DFT results

[DFT-r2SCAN] Zr5Ni2Pt3In3Sb2 in C2: magnetic moment per atom = 0.00 μ_B/atom
[r2SCAN+rVV10] Hg2TlI in Cmcm, No. 63: magnetic moment per atom = 0.00 μ_B/atom
[r2SCAN+rVV10] K4NbAlAs4 in I222, No. 23: ρ = 3.17 g/cm^3, energy relative to competing phases = -8 meV atom⁻¹, cohesion energy = 3.34 eV per atom
[r2SCAN, over all directions] DyLuCu2O4 in P2/m, No. 10: conduction-band effective mass = 0.72 m_0
[r2SCAN+rVV10] BaPbS2 in C2/c, No. 15: magnetic moment per atom = 0.00 μ_B/atom
[r2SCAN+rVV10] Ba11Sb4Te5 in Cc, No. 9: bulk modulus B0 = 30 GPa
[DFT-r2SCAN] Er3RhB4 in P-6m2, No. 187: V/N = 13.6 Å³/atom
[DFT-r2SCAN] Dy5Y3Pt2Al2 in F-43m, No. 216: bulk modulus B0 = 68 GPa
[DFT-HSE06] Fe2O3 in C2/m: calculated band-gap energy = 3.31 eV; vs expt.: Fe2O3 (corundum, R-3c): band gap = 2.5 eV (photoemission spectroscopy)
[DFT-r2SCAN] NiIr in Pnma, No. 62: magnetic moment per atom = 0.61 μ_B/atom
[DFT-HSE06] Li4Mg3Zn9In4S20 in P1, No. 1: calculated direct band gap = 3.10 eV, calculated band gap including spin-orbit coupling = 3.08 eV
[DFT-r2SCAN] (11-20)-oriented MnNi3Sn2 surface in P-3m1, No. 164 (remark: on (11−20), C next to Ni, O to Mn, Ni and Sn): r2SCAN dissociative adsorption energy of CO2 (adjacent fragments) = -0.32 eV
[DFT-r2SCAN] (011)-oriented Lu2CoRuGa2 surface in Pmc21, No. 26 (remark: on the second side of (011), with the saddle 0.46 eV below the gas): r2SCAN N2(g) dissociative chemisorption barrier = 0.00 eV
[DFT-r2SCAN] Cs2Ag in P42/mnm, No. 136: ρ = 2.81 g/cm^3, energy relative to competing phases = 108 meV atom⁻¹, cohesion energy = 1.30 eV per atom, DOS at EF = 0.63 per eV per atom
[DFT-r2SCAN] AuTi6O12Cl in C2/c, (100) surface: ionization potential (IP) = 6.31 eV
[DFT-r2SCAN] Na2SiO3 in Cc, No. 9, Na self-interstitial (Na_i): Eb of one added Na atom = -1.08 eV, partial atomic volume of a single added Na atom = 82.0 Å³, voltage for inserting one sodium atom = -1.08 V, net spin moment change of the simulation cell after inserting one sodium atom = 0.99 Bohr magnetons
[DFT-r2SCAN] Ac3Cu4Si4 in Pmmn: ρ = 7.54 g/cm^3, energy relative to competing phases = 75 meV atom⁻¹, cohesion energy = 4.56 eV per atom, DOS at EF = 0.50 per eV per atom
[DFT-r2SCAN] Be3AlN3 in P-31m: ρ = 3.13 g/cm^3, energy relative to competing phases = 177 meV atom⁻¹, cohesion energy = 5.34 eV per atom
[DFT-r2SCAN] Ba2YAgO3Te in P4/nmm, No. 129: ρ = 6.25 g/cm^3, cohesion energy = 5.31 eV per atom
[r2SCAN+rVV10] EuMg3(BF4)8 in P-1, No. 2: bulk modulus B0 = 24 GPa
[DFT-r2SCAN] Ni5GeB2 in I4/mcm, No. 140: enthalpy of formation = -0.25 eV per atom
[DFT-r2SCAN] YHgInS4 in Imma: hydrogenic donor ionization energy ED = 4.39 meV, effective Bohr radius of a hydrogenic donor = 78.5 Å, static dielectric constant for point-charge screening = 20.9
[r2SCAN+rVV10] LiCr4Rh(CO)20(C2HNF2)3(CN)F2 in P1, No. 1: enthalpy of formation = -0.72 eV per atom
[DFT-PBEsol] Ti10Ga3PbSnC6 in P3m1, No. 156: ρ = 6.30 g/cm^3, energy relative to competing phases = 43 meV atom⁻¹, DOS at EF = 0.28 per eV per atom